Calculated properties

BaSiP2O8 (C2/m); r²SCAN; theoretical smallest direct gap 6.309 eV
In6S7 (P21/m), -0.75% biaxial strain in the (001) plane; PBEsol (remark: doubtful: the gap is so narrow that the bands may be crossed or inverted); theoretical smallest direct gap 0.135 eV [lab value: unstrained In6S7 (P21/m): band gap 0.93 eV (optical band-edge spectroscopy)]
monoclinic Cd1 Mg1 Pb2 Se6 Sn2 (C2), (010) in-plane biaxial strain of -1%; HSE06; theoretical smallest direct gap 0.780 eV; strain energy 1.755 meV atom⁻¹; average in-plane stress (tensile positive) -1.029 GPa
monoclinic scandium oxybromide (C2/m); HSE06+D3(BJ); theoretical smallest direct gap 4.924 eV
tetragonal Ag1 In3 P2 Se2 (P-4m2); HSE06; theoretical smallest direct gap 0.933 eV
orthorhombic Mg2 N4 Si1 Ti1 (Pmn21), (001) in-plane biaxial strain of +1%; LAK; theoretical smallest direct gap 3.603 eV
orthorhombic Al4 Ge1 S10 Zr1 (Amm2); LDA; theoretical smallest direct gap 0.769 eV
tetragonal Al1 Ge1 O6 Ta1 (P42nm); GW (G0W0@r²SCAN); theoretical smallest direct gap 3.940 eV
cubic Cs1 Na2 P1 (Fm-3m); evGW0@r²SCAN; theoretical smallest direct gap 2.252 eV
Sr2Si3O8 (C2/m); r²SCANh; theoretical smallest direct gap 5.669 eV
C2Br3N (P21/c), at 1.5 GPa; mTASK; theoretical smallest direct gap 4.439 eV
orthorhombic C1 Cl1 N1 (Pmmn), at 1.5 gigapascals; TASK; theoretical smallest direct gap 7.266 eV